SevenNet-l3i5 (machine-learned potential) run on monoclinic YLuAl₂O₆ (space group P2₁/c, No. 14) finished: K0 = 133 GPa
SCAN run on orthorhombic Ti₃WAl₈ (space group Amm2, No. 38) (remark: doubtful: it includes the strain energy of another functional's geometry) finished: enthalpy of formation = -0.35 eV/atom
DFT-LDA run on rock-salt AgF (space group Fm-3m), -1% biaxial strain in the (110) plane finished: volume = 13.9 Å^3/atom [expt.: unstrained AgF (Fm-3m): volume = 14.89 Å³/atom (diffraction)]
DFT (PBEsol) run on trigonal Al₃P₂As (space group P3m1, No. 156), +0.5% uniaxial strain parallel to [0001] (remark: without LO-TO splitting) finished: top zone-centre optical mode = 431 cm^-1
Stillinger-Weber (force field) run on hexagonal CdTe (space group P6₃mc, No. 186), +1.5% uniaxial strain parallel to [11̄00] finished: volume = 34.7 Å^3/atom [expt.: unstrained CdTe (F-43m): volume = 34.01 Å³/atom (diffraction)]
r2SCAN meta-GGA run on SiO2 (space group P6222), +1% uniaxial strain along [0001] finished: volume = 13.7 Å^3/atom [expt.: unstrained SiO2 (P6222): volume = 13.23 Å³/atom (diffraction)]
DFT (PBEsol) run on tetragonal Cd₂ZnTe₃ (space group I4̄m2, No. 119), -3% uniaxial strain parallel to [001] finished: average strain perpendicular to the loading direction = 1.213 %
DFT (PBE) run on cubic ordered LiBr₀.₇₅Cl₀.₂₅ (space group Pm3̄m, No. 221) (remark: doubtful) finished: lowest q = 0 optical phonon frequency ν_opt (minus sign if imaginary) = -93.23 cm^-1
optB88-vdW run on trigonal BiPTe (space group P3m1, No. 156) finished: density of states N(E) averaged over approximately EF ± 0.2 eV = 0.055 states/eV per atom
RPBE run on KSc2TaO6 (space group P4mm) finished: conduction-band effective mass = 3.24 m_0
PET-MAD-S 1.6 (machine-learned potential) run on rhombohedral Cu₃SbSe₄ (space group R3m, No. 160), pressure: 1.5 GPa finished: volume = 22.1 Å^3/atom [expt.: Cu3SbSe4 (I-42m) at ambient pressure: volume = 22.59 Å³/atom (diffraction)]
PET-OMAD-S (machine-learned potential) run on CsCl-type CsBr (space group Pm3̄m, No. 221), biaxially strained by -2.4% in the (110) plane (remark: without LO-TO splitting) finished: top zone-centre optical mode = 84 cm^-1 [expt.: unstrained CsBr (Pm-3m): highest zone-centre phonon = 76.39 cm⁻¹ (measured phonon dispersion)]
DFT (PBE) run on orthorhombic Ga₃Al₃P₅As (space group Pmm2, No. 25) finished: K0 = 77 GPa
PBE+U run on monoclinic CaCrSnO₅ (space group C2/c, No. 15) finished: enthalpy of formation = -2.31 eV/atom
DFT (PBEsol) run on cubic Co₂P (space group Fm3̄m, No. 225), lattice fixed to that of Ir₂P finished: theoretical band gap Eg = 0.00 eV
GFN1-xTB (tight binding) run on monoclinic GeSi₂N₄ (space group Pm, No. 6), -2% uniaxial strain parallel to [001] finished: volume = 11.7 Å^3/atom
PET-OMAD-S (machine-learned potential) run on rhombohedral SnHfGe₂ (space group R3m, No. 160) finished: volume = 22.3 Å^3/atom
r2SCAN meta-GGA run on CsTlCl3 (space group Fm-3m), -1% uniaxial strain along [110] (remark: doubtful) finished: conduction-band effective mass = 0.30 m_0
rev-vdW-DF2 run on cubic WS₂ (space group Pa3̄, No. 205) finished: volume = 17.1 Å^3/atom [expt.: WS2 (R3m): volume = 17.74 Å³/atom (diffraction)]
SCAN run on orthorhombic NiCu₃ (space group Cmmm, No. 65) finished: density of states N(E) averaged over approximately EF ± 0.2 eV = 0.487 states/eV per atom, average Fermi velocity = 5.749 10⁵ m/s
rev-vdW-DF2 run on orthorhombic AgInClBr (space group Amm2, No. 38), -1.5% uniaxial strain parallel to [100] finished: conduction-band effective mass = 0.39 m_0
DFT (PBEsol) run on D022 NbGa₃ finished: theoretical band gap Eg = 0.00 eV
PET-OMAD-S (machine-learned potential) run on tetragonal Ba₂YTi₃O₈ (space group P4/mmm, No. 123), +3% [001]/[100] shear strain finished: ΔE vs. the undeformed cell = 3.402 meV atom⁻¹, τ = 2.893 GPa
rev-vdW-DF2 run on hexagonal SiC (space group P6̄m2, No. 187), biaxially strained by +1.2% in the (0001) plane finished: lowest q = 0 optical phonon frequency ν_opt (minus sign if imaginary) = 65.47 cm^-1